Calculated properties

DFT (PBEsol) gives WMoCSi [P31m] a density of 10.75 g/cm³, a mean distance to the nearest neighbour of 2.280 Å, a lattice constant a of 5.128 Å, a lattice constant c of 6.511 Å, a mean distance from Mo to its 3 nearest neighbours of 2.208 Å and a mean distance from W to its 3 nearest neighbours of 2.196 Å.
DFT (PBEsol) predicts that Ru3OsP8 [C2/m] has a density of 7.145 g/cm³, a mean distance to the nearest neighbour of 2.272 Å, a lattice constant a of 10.20 Å, a lattice constant b of 5.750 Å, a lattice constant c of 5.874 Å and a β of the conventional cell of 90.03 °.
DFT (PBE) gives PbSnMg4P4 [I-42m] a density of 4.150 g/cm³, a mean distance to the nearest neighbour of 2.706 Å, a lattice constant a of 5.334 Å, a lattice constant c of 15.38 Å, a mean distance from Pb to its 4 nearest neighbours of 2.951 Å and a mean distance from Sn to its 4 nearest neighbours of 2.892 Å.
DFT (r2SCAN) gives Ta2InLuO8 [P2] a density of 8.790 g/cm³, a mean distance to the nearest neighbour of 1.964 Å, a lattice constant a of 4.930 Å, a lattice constant b of 5.765 Å, a lattice constant c of 5.186 Å and a β of the conventional cell of 92.17 °.
PBE+D3(BJ) gives demicheleite-(Br) (BiSBr) [Pnma] a density of 6.628 g/cm³, a mean distance to the nearest neighbour of 2.768 Å, a lattice constant a of 8.160 Å, a lattice constant b of 4.054 Å, a lattice constant c of 9.723 Å and a mean distance from Bi to its 5 nearest neighbours of 2.835 Å. When BiSBr (Pnma) is measured, the density is 6.83 g/cm³ (298 K, X-ray) and a = 8.155, b = 4.064, c = 9.86 Å (powder X-ray diffraction, on the paper's own axes).
DFT (PBEsol) predicts that ordered Cd0.25Hg0.75Te [P-43m] has a density of 7.363 g/cm³, a mean distance to the nearest neighbour of 2.818 Å, a lattice constant a of 6.512 Å, a mean distance from Hg to its 4 nearest neighbours of 2.821 Å and a mean distance from Cd to its 4 nearest neighbours of 2.815 Å.
DFT (r2SCAN) gives Hf2NbTa2C5 [Imm2] a density of 12.45 g/cm³, a mean distance to the nearest neighbour of 2.247 Å, a lattice constant a of 3.206 Å, a lattice constant b of 4.526 Å, a lattice constant c of 16.03 Å and a mean distance from Ta to its 6 nearest neighbours of 2.248 Å.
DFT (r2SCAN) gives ordered Ge0.75Sn0.25 [Cm] a density of 5.428 g/cm³, a mean distance to the nearest neighbour of 2.522 Å, a lattice constant a of 15.50 Å, a lattice constant b of 4.162 Å, a lattice constant c of 9.963 Å and a β of the conventional cell of 106.0 °.
DFT (PBEsol) gives PbSnBa2O6 [I4/m] a density of 7.794 g/cm³, a mean distance to the nearest neighbour of 2.215 Å, a lattice constant a of 5.904 Å, a lattice constant c of 8.516 Å, a mean distance from Pb to its 6 nearest neighbours of 2.171 Å and a mean distance from Sn to its 6 nearest neighbours of 2.072 Å.
DFT (PBE) predicts that Hg4Zn4S4Te3Se [P3m1] has a density of 6.256 g/cm³, a mean distance to the nearest neighbour of 2.481 Å, a lattice constant a of 8.533 Å, a lattice constant c of 6.961 Å, a mean distance from Se to its 4 nearest neighbours of 2.568 Å and a mean distance from Te to its 4 nearest neighbours of 2.704 Å.
rev-vdW-DF2 predicts that Mo4S3Te2Se3 [Pm] has a density of 6.464 g/cm³, a mean distance to the nearest neighbour of 2.495 Å, a lattice constant a of 5.712 Å, a lattice constant b of 3.309 Å, a lattice constant c of 13.21 Å and a β of the conventional cell of 90.39 °.
DFT (PBE) gives CaMgCdS3 [P-62m] a density of 3.273 g/cm³, a mean distance to the nearest neighbour of 2.581 Å, a lattice constant a of 6.651 Å, a lattice constant c of 7.230 Å and a mean distance from Cd to its 3 nearest neighbours of 2.487 Å.
DFT (PBEsol) gives CdZnHg2Te4 [I-42m] a density of 6.912 g/cm³, a mean distance to the nearest neighbour of 2.706 Å, a lattice constant a of 6.403 Å, a lattice constant c of 12.77 Å, a mean distance from Zn to its 4 nearest neighbours of 2.639 Å and a mean distance from Cd to its 4 nearest neighbours of 2.819 Å.
DFT (PBE) gives Si8GeC7 [Pm] a density of 3.264 g/cm³, a mean distance to the nearest neighbour of 1.873 Å, a lattice constant a of 5.703 Å, a lattice constant b of 3.154 Å, a lattice constant c of 10.79 Å and a β of the conventional cell of 90.25 °.
PBE+D3(BJ) predicts that Si2SeS3 [Cm] has a density of 2.586 g/cm³, a mean distance to the nearest neighbour of 2.168 Å, a lattice constant a of 11.12 Å, a lattice constant b of 5.597 Å, a lattice constant c of 5.481 Å and a β of the conventional cell of 119.4 °.
DFT (PBE) predicts that Zn3PbBa2O6 [C2] has a density of 6.281 g/cm³, a mean distance to the nearest neighbour of 2.118 Å, a lattice constant a of 10.22 Å, a lattice constant b of 5.899 Å, a lattice constant c of 6.787 Å and a β of the conventional cell of 90.75 °.